Simulation summary

When monoclinic hafnium(IV) oxide is calculated with QSGW, the minimum direct band gap (QSGW) is 7.49 eV. Experimentally, it has a smallest direct gap of 5.61 eV (monoclinic, powder, 300 K, diffuse reflectance). When AgZn3GaS5 (P1) is calculated with QSGW, the minimum direct band gap (QSGW) is 3.68 eV. We ran QSGW on Mg2Si (Fm-3m) and found that its minimum direct band gap (QSGW) is 2.64 eV. Experimentally, it has a smallest direct gap of 2.17 eV (roughly, at 77 K, by reflectivity). We ran QSGW on wurtzite-derived Zn3MoN4 and found that its minimum direct band gap (QSGW) is 4.10 eV. When chalcopyrite BeSnAs2 is calculated with QSGW, the minimum direct band gap (QSGW) is 1.95 eV. When AgIn3As2Se2 (P-4m2) is calculated with QSGW, the minimum direct band gap (QSGW) is 0.78 eV. When CuAu-ordered InGaSb2 (P-4m2) is calculated with QSGW, the minimum direct band gap (QSGW) is 0.51 eV. Experiment gives Ga0.5In0.5Sb (alloy, F-43m) a band gap of 0.34 eV. When ordered In0.5Al0.5Sb (P-4m2) is calculated with QSGW, the minimum direct band gap (QSGW) is 1.55 eV. When Ga5As3Te3 (Pmm2) is calculated with QSGW, the minimum direct band gap (QSGW) is 0.79 eV. When Ge2SiO6 (Ibam) is calculated with QSGW, the minimum direct band gap (QSGW) is 9.32 eV. We ran QSGW on hexagonal magnesium boronitride and found that its minimum direct band gap (QSGW) is 4.35 eV. When Y2ScN3 (P-3m1) is calculated with QSGW, the minimum direct band gap (QSGW) is 2.33 eV. We ran QSGW on cubic germanium(II) telluride and found that its minimum direct band gap (QSGW) is 0.34 eV. We ran QSGW on Sr3Ga4O9 (P-1) and found that its minimum direct band gap (QSGW) is 7.19 eV. We ran QSGW on CaLa2Se4 (I-42d) and found that its minimum direct band gap (QSGW) is 3.32 eV. When CuAu-ordered Ga0.5Al0.5As (P-4m2) is calculated with QSGW, the minimum direct band gap (QSGW) is 2.43 eV. We ran QSGW on ordered AuGa0.5Al0.5Se2 (I-4) and found that its minimum direct band gap (QSGW) is 1.20 eV. When Hg2ZnS3 (Cmc21) is calculated with QSGW, the minimum direct band gap (QSGW) is 1.73 eV. We ran QSGW on ordered Hg0.4Cd0.4Zn0.2Te (I-4m2) and found that its minimum direct band gap (QSGW) is 1.23 eV. We ran QSGW on Cs2ZnSnTe4 (I-42m) and found that its minimum direct band gap (QSGW) is 2.99 eV. We ran QSGW on Zn2AlO2N (Cmc21) and found that its minimum direct band gap (QSGW) is 4.98 eV. When Al4As3N (P-43m) is calculated with QSGW, the minimum direct band gap (QSGW) is 1.36 eV. When Na2CdSnS4 (I-4) is calculated with QSGW, the minimum direct band gap (QSGW) is 4.38 eV.